Computed values

We ran r2SCAN meta-GGA on chalcopyrite CuAlSe2 (I-42d) and found that its elastic constant C33 is 100.4 GPa, its elastic constant C44 is 43.15 GPa, its Poisson's ratio from the Hill-averaged bulk and shear moduli is 0.308, its polycrystalline longitudinal elastic wave velocity vl is 4.880 km s⁻¹, its speed of sound (shear waves, polycrystal) is 2.568 km s⁻¹ and its ΘD (elastic) is 307.0 K.

When TiSn₂S₂Se₄ (P3m1) (at 3 GPa) is calculated with r2SCAN+rVV10, the E_onset (α = 10 μm⁻¹) is 1.426 eV, the optical reflectivity at a wavelength of 589 nm is 32.80 %, the optical constant n at 589 nm is 3.402, the extinction coefficient k at 589 nm is 0.935, the optical constant n at 193 nm is 2.142 and the extinction coefficient k at 193 nm is 2.314.

We ran HSE06+D3(BJ) on C2H6Br2SSe (P21/c) and found that its mean atomic volume is 14.7 A^3/atom. When it is measured, the volume is 14.88 Å³/atom (100 K, diffraction).

When Na₂CdBr₄ (Cmmm) is calculated with r2SCAN meta-GGA, the mean atomic volume is 29.1 A^3/atom.

When KFeF6 (R-3) is calculated with WC (remark: doubtful), the average electron effective mass is 5.58 m_0.

We ran r2SCAN+D3(BJ) on C₂₀H₁₆Br₄FeS₈Se₈ (P-1) ((010) plane strained biaxially by -1.6%) and found that its mean atomic volume is 15.5 A^3/atom.

When β-InSe (P63/mmc) (+2% uniaxial strain along [0001]) is calculated with optPBE-vdW, the lowest Γ-point phonon frequency excluding acoustic modes (imaginary reported as negative) is 14.74 cm-1.

We ran DFT (PBEsol) on ordered InAs₀.₈₇₅Sb₀.₁₂₅ (R3) (uniaxial strain ∥ [11-20]: +3%, transverse dimensions constant) and found that its strain energy Es is 6.145 meV per atom and its uniaxial stress (tension positive) is 2.455 GPa.